Calculated properties

Within DFT-PBE, Mo₂SbP [P-6m2] is found to have a density of states N(E) averaged over approximately E_F ± 0.2 eV of 0.635 states/eV per atom and an average v_F of 4.537 10⁵ m/s.
GaIn₂As₃ [P-3m1] was studied in SCAN (remark: doubtful), where its density of states N(E) averaged over approximately E_F ± 0.2 eV equals 0.464 states/eV per atom.
epsilon-ZrH₂ [I4/mmm] was studied in DFT (LDA), where its density of states N(E) averaged over approximately E_F ± 0.2 eV equals 0.192 states/eV per atom, its average v_F equals 4.530 10⁵ m/s, its G_VRH equals 35.68 GPa, its polycrystalline Young's modulus (Hill) equals 99.03 GPa, its single-crystal elastic constant C11 equals 252.6 GPa and its single-crystal elastic constant C12 equals 102.9 GPa.
NiTa₃ [Pm-3m] (using the Mo₃Ni cell parameters) was studied in DFT-PBEsol, where its density of states N(E) averaged over approximately E_F ± 0.2 eV equals 1.063 states/eV per atom, its average v_F equals 4.155 10⁵ m/s and its maximum site-projected spin moment equals 0.000 Bohr magnetons.
Within DFT-r2SCAN, Sn₂Ni₃S₂ [R-3m] (using the Rh₃Sn₂S₂ cell parameters) is found to have a density of states N(E) averaged over approximately E_F ± 0.2 eV of 0.459 states/eV per atom.
Within DFT-PBEsol, Mg2Pb [Fm-3m] is found to have a density of states N(E) averaged over approximately E_F ± 0.2 eV of 0.096 states/eV per atom, a G_VRH of 23.73 GPa, a polycrystalline Young's modulus (Hill) of 59.20 GPa, a single-crystal elastic constant C11 of 66.24 GPa, a single-crystal elastic constant C12 of 25.51 GPa and a single-crystal elastic constant C44 of 26.27 GPa. Experimentally, it has a shear modulus of 28.3 GPa, a Young's modulus of 68.2 GPa, a C11 of 71.7 GPa, a C12 of 22.1 GPa and a C44 of 30.9 GPa.
Within RPBE, AuLuGe [P6₃mc] (at 12 GPa) is found to have a density of states N(E) averaged over approximately E_F ± 0.2 eV of 0.136 states/eV per atom.
Within LDA (VWN), Sc2C [R-3m] is found to have a density of states N(E) averaged over approximately E_F ± 0.2 eV of 0.860 states/eV per atom and an average v_F of 1.845 10⁵ m/s.
Within SCAN, Mg₂Ge [I4/mcm] is found to have a density of states N(E) averaged over approximately E_F ± 0.2 eV of 0.372 states/eV per atom.
Within DFT-r2SCAN, TiS [P-6m2] (remark: doubtful) is found to have a density of states N(E) averaged over approximately E_F ± 0.2 eV of 0.163 states/eV per atom.
Within DFT-r2SCAN, NbW [Pm-3m] is found to have a density of states N(E) averaged over approximately E_F ± 0.2 eV of 0.611 states/eV per atom.
Ni₃P [P6₃22] was studied in DFT (LDA), where its density of states N(E) averaged over approximately E_F ± 0.2 eV equals 0.402 states/eV per atom.
Within DFT-r2SCAN, Ti₂CuAg [P3m1] (using the AgCuAl₂ cell parameters) is found to have a density of states N(E) averaged over approximately E_F ± 0.2 eV of 0.733 states/eV per atom, an average v_F of 2.054 10⁵ m/s, a polarization-averaged intraband plasma energy of 2.035 eV, an ω_p (basal plane) of 2.106 eV, a c-axis Drude plasma frequency of 1.887 eV and a ⟨ρλ⟩ (orientational average) of 27.47 10⁻¹⁶ Ω m².
YB6 [Pm-3m] (at 10 GPa) was studied in AM05, where its density of states N(E) averaged over approximately E_F ± 0.2 eV equals 0.115 states/eV per atom.
Ti2InC [P63/mmc] (+2% biaxial strain in the (0001) plane, other dimensions held) was studied in DFT-r2SCAN, where its density of states N(E) averaged over approximately E_F ± 0.2 eV equals 0.299 states/eV per atom, its strain energy equals 13.43 meV atom⁻¹ and its half-trace of the in-plane stress tensor (compression negative) equals 6.845 GPa.
Ti2AlN [P63/mmc] (-0.5% biaxial strain in the (0001) plane) was studied in DFT-PBE, where its density of states N(E) averaged over approximately E_F ± 0.2 eV equals 0.473 states/eV per atom, its strain energy equals 0.775 meV atom⁻¹ and its half-trace of the in-plane stress tensor (compression negative) equals -1.664 GPa.
CuIr [P4/mmm] was studied in WC, where its density of states N(E) averaged over approximately E_F ± 0.2 eV equals 1.497 states/eV per atom, its average v_F equals 3.503 10⁵ m/s, its polarization-averaged intraband plasma energy equals 7.514 eV, its ω_p (basal plane) equals 8.046 eV, its c-axis Drude plasma frequency equals 6.315 eV and its ⟨ρλ⟩ (orientational average) equals 4.389 10⁻¹⁶ Ω m².
AlCu₂Ni [F-43m] was studied in DFT-r2SCAN, where its density of states N(E) averaged over approximately E_F ± 0.2 eV equals 0.383 states/eV per atom, its average v_F equals 8.411 10⁵ m/s, its polarization-averaged intraband plasma energy equals 8.006 eV and its ⟨ρλ⟩ (orientational average) equals 6.686 10⁻¹⁶ Ω m².
fluorite-type In₂Au (-1% axial strain in the [110] direction) was studied in DFT-PBEsol, where its density of states N(E) averaged over approximately E_F ± 0.2 eV equals 0.347 states/eV per atom, its average v_F equals 11.34 10⁵ m/s, its polarization-averaged intraband plasma energy equals 7.394 eV, its ⟨ρλ⟩ (orientational average) equals 11.08 10⁻¹⁶ Ω m², its strain energy equals 0.414 meV atom⁻¹ and its uniaxial stress (tension positive) equals -0.621 GPa.
Within DFT-r2SCAN, TaB [Cmcm] is found to have a density of states N(E) averaged over approximately E_F ± 0.2 eV of 0.199 states/eV per atom, an average v_F of 6.740 10⁵ m/s, a polarization-averaged intraband plasma energy of 5.157 eV and a ⟨ρλ⟩ (orientational average) of 14.32 10⁻¹⁶ Ω m².
Within DFT-PBEsol, Pd₂CaSi₂ [I4/mmm] is found to have a density of states N(E) averaged over approximately E_F ± 0.2 eV of 0.514 states/eV per atom, a G_VRH of 42.92 GPa, a polycrystalline Young's modulus (Hill) of 114.6 GPa, a single-crystal elastic constant C11 of 165.6 GPa, a single-crystal elastic constant C12 of 67.24 GPa and a single-crystal elastic constant C13 of 99.75 GPa.
Within DFT (LDA), alpha-MoB₂ is found to have a density of states N(E) averaged over approximately E_F ± 0.2 eV of 0.485 states/eV per atom and an average v_F of 6.509 10⁵ m/s.
famatinite Cu₃SbS₄ [I-42m] (strained +0.75% in shear between [110] and [001]) was studied in DFT-r2SCAN, where its density of states N(E) averaged over approximately E_F ± 0.2 eV equals 0.140 states/eV per atom, its strain energy equals 0.144 meV atom⁻¹ and its shearing stress equals 0.317 GPa.
Within DFT-PBE, AlB2-type ZrB₂ [P6/mmm] is found to have a density of states N(E) averaged over approximately E_F ± 0.2 eV of 0.100 states/eV per atom, a G_VRH of 232.4 GPa, a polycrystalline Young's modulus (Hill) of 526.6 GPa, a single-crystal elastic constant C11 of 565.4 GPa, a single-crystal elastic constant C12 of 54.39 GPa and a single-crystal elastic constant C13 of 120.6 GPa. When ZrB2 (P6/mmm) is measured, the shear modulus is 231.7 GPa (single crystal, 300 K, rectangular parallelepiped resonance), the Young's modulus is 495 GPa (polycrystal, 97% dense, elastic modulus from nanoindentation), the C11 is 568 GPa (hexagonal), the C12 is 56.9 GPa (single crystal, 300 K) and the C13 is 121 GPa (hexagonal).